With r²SCAN, we obtain for Fe2 Ga1 Ti1 (space group Fm-3m, cubic) (+1.5% biaxial strain in the (001) plane, other dimensions held) (remark: doubtful) a magnetization M of 0.80 μB per atom.
With GGA-PBEsol, we obtain for C2 Cu1 K2 O6 (space group Fdd2, orthorhombic) (at 3 GPa) (remark: doubtful) a m$_{e}$* of 7.79 m_e.
With r²SCAN, we obtain for W2CoAg (space group Pmm2) a volume per atom of 14.6 A^3/atom.
Calculations on Ni2 P2 Ta1 (space group P-3m1, trigonal) with RPA@r²SCAN yield a formation energy of -0.57 eV per atom.
Calculations on Cl2 Po1 (space group P4/mmm, tetragonal) (started as P4/mmm) with PBEsol+SOC yield a density of states N(E) averaged over approximately E$_{F}$ ± 0.2 eV of 0.285 states/eV per atom and a mean carrier speed at the Fermi energy of 6.588 10⁵ m/s.
Calculations on As1 Sc2 Te1 (space group P6$_{3}$/mmc, hexagonal) with WC yield a density of states N(E) averaged over approximately E$_{F}$ ± 0.2 eV of 0.527 states/eV per atom.
Calculations on Au2 Cr1 Pd9 (space group I4/mmm, tetragonal) with r²SCAN yield a density of states N(E) averaged over approximately E$_{F}$ ± 0.4 eV of 1.183 states/eV per atom, a spin polarization near the Fermi level of 21.88 % and a largest single-site spin moment (m$_{max}$) of 3.473 μ_B.
Calculations on CO$_{2}$ (carbon dioxide) (space group P4$_{2}$/mnm, tetragonal) (started as P41212) with DFT-LDA yield a VRH shear modulus G of 7.02 GPa, a Young's modulus E in the Hill approximation of 18.20 GPa, an energy per atom referenced to the Pbcn structure of -7.29 meV/atom and a Poisson's ratio (Hill) of 0.296. In the lab, CO2 (Pa-3) shows a Poisson's ratio of 0.26 (80 K). In the lab, CO2 (solid, Pa-3) shows a Young's modulus of 13.12 GPa (80 K).